Simulation summary

Crystal & Space group & Case & experiment & Functional & Remark & Result \\
\hline
AlH(N(CH$_{3}$)$_{2}$)* on mixed Al/Ir-terminated IrAl(110) & - & - & - & rev-vdW-DF2 & a bond is so stretched that an adsorbate may be little more than its pieces & net Bader charge on the adsorbate 1.08 e; work function change on adsorption (one adsorbate per 1.02 nm²) -0.65 eV; highest harmonic wavenumber of the adsorbate 2993 cm-1 \\
NH$_{3}$ adsorbed on the TiSi$_{2}$ (131) facet terminated by silicon and titanium (C54 structure, a axis shortest, c axis longest) & - & - & - & RPBE//rev-vdW-DF2 & the same calculation in rev-vdW-DF2 missed its lab check on binding energies & harmonic free energy of adsorption at 10 Pa (200 °C) 0.06 eV; harmonic free energy of adsorption at 10 Pa (300 °C) 0.27 eV; harmonic free energy of adsorption at 10 Pa (400 °C) 0.48 eV \\
Te-doped Si (Fd-3m, 3.12 at.% substitutional Te, 1.5×10²¹ cm⁻³) & - & periodic dopants in charge state q = 0, undoped lattice parameters from r2SCAN, w/o SOC & - & LAK on r2SCAN geometries & not checked against measurements & Fermi level above the conduction band edge 0.510 eV \\
Si at the Σ5 (310)[001] symmetric tilt grain boundary in bcc Mo & - & substituting for Mo, 1.27 solute atoms per nm² & - & PBEsol + Landauer transport & the same calculation in r2SCAN missed its lab check on pure metals' clean boundaries & specific resistance added to the clean boundary's 0.1 fΩ m²; specific resistance 0.736 fΩ m²; mean electron reflection probability 48.2 %; Landauer conductance per area 0.6554 ×10¹⁵ S/m² \\
initially clean TiN(100) with 1.4 O atoms added per nm² & - & recoil ejection of TiO from the surface, TiO recoiling as a unit along the outward normal, bound to the surface by 5 Ti–N bonds, its Ti initially 1.66 Å below the uppermost atom, 0.71 nm² supercell at 0 K & - & r2SCAN molecular dynamics & not checked against measurements & outward kinetic energy left to the TiO once it has escaped (estimated after a recoil of 7.891 eV) 0.05 eV; outward kinetic energy left to the TiO once it has escaped (estimated after a recoil of 8.325 eV) 0.43 eV; outward kinetic energy left to the TiO once it has escaped (estimated after a recoil of 11.09 eV) 3.14 eV \\
bare (111) face of copper & - & reaction [I]* + Hf(NMe2)4 → NMe2* + [I]Hf(NMe2)3 (Hf(NMe2)4 = tetrakis(dimethylamido)hafnium) at a full inhibitor layer of iodoethane (bound by EtI → C2H5* + I*; 2.7 per nm²), less one molecule per cell,, 1.48 nm² supercell, gas pressure 10 Pa & - & transition-state theory on r2SCAN+rVV10 & not checked against measurements; with estimated vibrations & log10 of the net rate per site in s⁻¹, ignoring competing reactions (150 °C) -8.6; log10 of the net rate per site in s⁻¹, ignoring competing reactions (250 °C) -8.0; log10 of the net rate per site in s⁻¹, ignoring competing reactions (350 °C) -7.5 \\
ZnInGaO$_{4}$ & R3m, #160 & chromium-on-gallium substitution, ordered structure, charge state +1, 2 unpaired electrons, free-carrier scattering neglected, defect concentration 1 × 10²⁰ cm⁻³ & - & r2SCAN + T-matrix and Boltzmann transport & this method missed its lab check on dopants that give free carriers; leaves out scattering by the defect's spin or reorientation; the real, disordered material conducts heat much less well & mean phonon-defect scattering rate from the mass change alone (0.5 THz) 0.00036 ns⁻¹; mean phonon-defect scattering rate from the mass change alone (1 THz) 0.0056 ns⁻¹; mean phonon-defect scattering rate from the mass change alone (1.5 THz) 0.029 ns⁻¹; mean phonon-defect scattering rate from the mass change alone (2 THz) 0.087 ns⁻¹; mean phonon-defect scattering rate from the mass change alone (3 THz) 0.17 ns⁻¹; mean phonon-defect scattering rate from the mass change alone (4 THz) 0.83 ns⁻¹ \\
adsorbate-free Ru (0001) facet & - & Al atom (bonded to 3 Cl, and to 3 Ru of the surface) of intact adsorbed AlCl3, adsorbed at an areal density of 0.99/nm² & - & RPBE ΔSCF on r2SCAN+rVV10 geometries & not checked against measurements; at best metastable, as a reacted form is lower & core-level Al 2p3/2 binding-energy shift (relative to Al bonded to 3 Cl in gaseous AlCl3, after adding the adsorbate-free surface's work function) -4.01 eV \\
cleavage of the Mo(NH$_{2}$)–Cl bond in gas-phase MoCl(NH$_{2}$) & - & - & - & CCSD(T)//ωB97X-D3(BJ) & not checked against measurements; a structure keeps a stray imaginary mode & bond dissociation energy at 0 K 4.47 eV \\
gas-phase dissociation Ir(EtCp)(cod) → Ir(EtCp) + cod & - & cod: 1,5-cyclooctadiene & - & B2GP-PLYP-D3(BJ)//ωB97X-D3(BJ) & not checked against measurements & bond dissociation energy at 0 K 5.67 eV \\
ZrSi2-type HfSi$_{2}$ & - & - & volume 16.23 Å³/atom (diffraction) & rev-vdW-DF2 & - & volume 16 Å³/atom \\
gas-phase dissociative electron attachment e⁻ + Ir(OMe) → Ir⁻ + OCH3 & - & - & - & B2GP-PLYP-D3(BJ)//ωB97X-D3(BJ) & not checked against measurements & thermochemical threshold energy at 0 K 1.36 eV \\
gaseous CuBr⁻ & - & doublet, anion of: copper monobromide & - & ωB97X-D3(BJ) & - & zero-point energy 0.013 eV; harmonic wavenumber 213 cm-1 \\
reaction Ta(OH)$_{4}$(g) + e⁻ → Ta(OH)$_{3}$⁻(g) + OH(g) & - & - & - & CCSD(T)//ωB97X-D3(BJ) & not checked against measurements & thermochemical threshold energy at 0 K 4.30 eV \\
F-atom loss on electron ionization of gaseous HfF$_{4}$(NH$_{3}$) (products: HfF$_{3}$(NH$_{3}$)⁺ + F + 2 e⁻) & - & - & - & PBE0-D3(BJ)//ωB97X-D3(BJ) & not checked against measurements & thermochemical threshold energy at 0 K 12.70 eV \\
Sb substituting for one Ti atom at a depth of 4.0 Å in Al-terminated Al$_{3}$Ti(110) & - & Sb displaced from the lattice site after relaxation & - & RPBE on rescaled rev-vdW-DF2 geometries & the same calculation in rev-vdW-DF2 missed its lab check on pure metals & substitution energy (Sb taken from gaseous SbH3 minus 3/2 H2, Ti returned to solid Ti) 1.34 eV \\
conversion of adsorbed Al(CH$_{3}$)$_{2}$Cl and adsorbed TaI$_{5}$ into adsorbed Al(CH$_{3}$)$_{2}$ClI and adsorbed TaI$_{4}$ on Al-terminated Al$_{3}$Ta(110) & - & - & - & harmonic transition-state theory on optB88-vdW//rev-vdW-DF2 & the same calculation in rev-vdW-DF2 missed its lab check on barriers; close to its periodic image, so may depend on the cell's size; further bonds break past the saddle & log10 of the forward rate constant in s⁻¹ (200 °C, per site at unit coverages) 2.9; log10 of the forward rate constant in s⁻¹ (300 °C, per site at unit coverages) 4.4; log10 of the forward rate constant in s⁻¹ (400 °C, per site at unit coverages) 5.5; log10 of the backward rate constant in s⁻¹ (300 °C, per site at unit coverages) -6.1 \\
bare (110) face of tungsten & - & tetrakis(dimethylamido)hafnium adsorbed on a full inhibitor layer of 1,3-diisopropylimidazol-2-ylidene (bound by IiPr → C9H15N2* + ½ H2; 1.3 per nm²), 1.48 nm² periodic slab model & - & r2SCAN+rVV10 & the reference layer relaxed to a lower form & shortest distance from the molecule's H to the surface's W 2.46 Å; height of the precursor's Hf above the undisturbed layer's top heavy atom 2.0 Å; net Bader charge of the adsorbed molecule -0.05 e \\
sapphire (Al$_{2}$O$_{3}$) & - & germanium-on-aluminum substitution, charge state +1, free-carrier scattering neglected, defect concentration 1 × 10²⁰ cm⁻³, directionally averaged & - & PBEsol (partly with r2SCAN force constants) + T-matrix and Boltzmann transport & the same calculation in r2SCAN missed its lab check on dopants that give free carriers & lattice thermal conductivity at 300 K (with only the defect's mass change) 31.6 W/(m K) \\
NH$_{3}$ on a-SiO$_{2}$ with 2.1 OSiMe3 and 2.1 OH per nm² & - & 0.69 intact molecules per nm² & - & RPA+rSE@PBEsol//r2SCAN+rVV10 & not checked against measurements; distant slab atoms move, so it may depend on the cell's size; one small patch, and a learned potential made the glass; the surface is metastable, as it has a lower form & adsorption energy (negative if bound) -0.64 eV \\
model structure 2 for the SiO$_{2}$-on-Si(001) system & - & Si atom (bonded to 4 Si at 2.35 to 2.51 Å; 4.2 Å from the defect's centre; 6.7 Å into the Si from the interface) at interstitial H (charge -1; 9.1 Å into the Si from the interface) in a stack & - & r2SCAN ΔSCF on HSE06 geometries & atoms' shifts narrowly missed their lab check; one small model of the interface; the frozen core made Si's shifts 12% too large in test molecules & core-level Si 2p binding-energy shift (relative to the mean line inside the Si without the defect) -0.78 eV \\
α-In$_{2}$Se$_{3}$ bilayer with inward-facing fourfold-coordinated sides along the AcBbA BcCaB → AcBbA CaAbC sliding path & - & anion positions in capital letters, lowest atomic plane first & - & LDA & not checked against measurements; a layer's own planes slip at some shifts, so it may keep its form only by symmetry; the LDA lacks long-range dispersion & interlayer binding energy 10.10 meV/Å² \\
CaPt$_{2}$Ge$_{2}$ & P4/nmm, #129 & r2SCAN lattice parameters and atomic positions & - & LAK + Boltzmann transport with a constant relaxation time & the same calculation in r2SCAN missed its lab check on Hall coefficients for a constant mean free path; the mean Hall coefficient's sign depends on the scattering that is assumed; so anisotropic that a polycrystal's value can lie far from the mean & ordinary weak-field Hall coefficient at 295 K (negative if electron-like) (field along a) -0.409 ×10⁻¹⁰ m³/C; ordinary weak-field Hall coefficient at 295 K (negative if electron-like) (field along c) -0.412 ×10⁻¹⁰ m³/C; ordinary weak-field Hall coefficient at 295 K (negative if electron-like) (averaged over directions) -0.410 ×10⁻¹⁰ m³/C \\
first transition state in the aqueous cleavage of the Si-H bond of Si(SiH3)(SnH3)(OH)-H (a cluster model of SiGeSn) by HF & - & 3 further explicit waters, etchant at 1 mol/L, associative path; at this point: Si-F forms and 2 H transfers & - & ωB97M-V/SMD//B3LYP-D4 & - & Si-H Wiberg bond order (bond to the leaving group) 0.89; intrinsic atomic orbital charge on the central Si 0.77 e; intrinsic atomic orbital charge on the leaving H -0.16 e; Si-F Wiberg bond order (forming bond) 0.20 \\